PET-OMat-S (machine-learned potential) predicts that Ni3PdFe2Mn2 (No. 99) (-0.75% uniaxial deformation along [001]) has a V/N of 12 Å³ per atom.
PET-OMAD-S (machine-learned potential) gives rock-salt cesium chloride (No. 225) (under an applied pressure of 1.5 GPa) a V/N of 38 Å³ per atom. In the lab, CsCl (Fm-3m) at ambient pressure shows a volume of 43.24 Å³/atom (diffraction).
DFT (r2SCAN) gives galena (lead sulfide) a V/N of 27 Å³ per atom. In experiments on it, the volume is 25.86 Å³/atom (120 K, diffraction).
CHGNet 0.3.0 (machine-learned potential) gives LiBiS2 (P4/mmm) (+0.75% biaxial strain in the (001) plane) a V/N of 22 Å³ per atom.
DFT-PBEsol predicts that AuCsSe (No. 63) (biaxially strained by +1.5% in the (001) plane) has a V/N of 36 Å³ per atom. Experimentally, unstrained AuCsSe (Cmcm) has a volume of 35.34 Å³/atom (diffraction).
DFT (r2SCAN) predicts that SnSi2Ge3 (No. 119) (biaxially strained by +1.5% in the (001) plane) has a V/N of 24 Å³ per atom.
DFT (LDA) gives ordered Hg0.5Zn0.5S (No. 8) (-1.5% uniaxial deformation along [010]) a V/N of 22 Å³ per atom.
PET-OMat-S (machine-learned potential) predicts that Ir3LaGeSi (No. 191) has a V/N of 18 Å³ per atom.
DFT-PBEsol gives NaCl-type silver chloride (+0.75% uniaxial deformation along [110]) a V/N of 20 Å³ per atom. Experimentally, unstrained AgCl (Fm-3m) has a volume of 21.33 Å³/atom (diffraction).
PBE+U gives Gd4NSe3Cl3 (No. 186) a V/N of 24 Å³ per atom.
DFT-PBE gives In3Cd8Co (No. 186) a V/N of 23 Å³ per atom.
PET-OMat-S (machine-learned potential) predicts that CrY2CaO6 (No. 148) (biaxially strained by -1% in the (0001) plane) has a V/N of 13 Å³ per atom.
DFT-PBEsol gives InScLa2O6 (No. 14) (biaxially strained by -1.2% in the (001) plane) a V/N of 13 Å³ per atom.
DFT-PBE gives In2TlAlSb4 (P-4m2) a V/N of 35 Å³ per atom.
optB88-vdW gives HfTiN (Cmmm) (-1% biaxial strain in the (100) plane) a V/N of 14 Å³ per atom.
DFT-PBEsol predicts that Sn2CuAg5 (No. 6) (-0.5% uniaxial deformation along [100]) has a V/N of 17 Å³ per atom.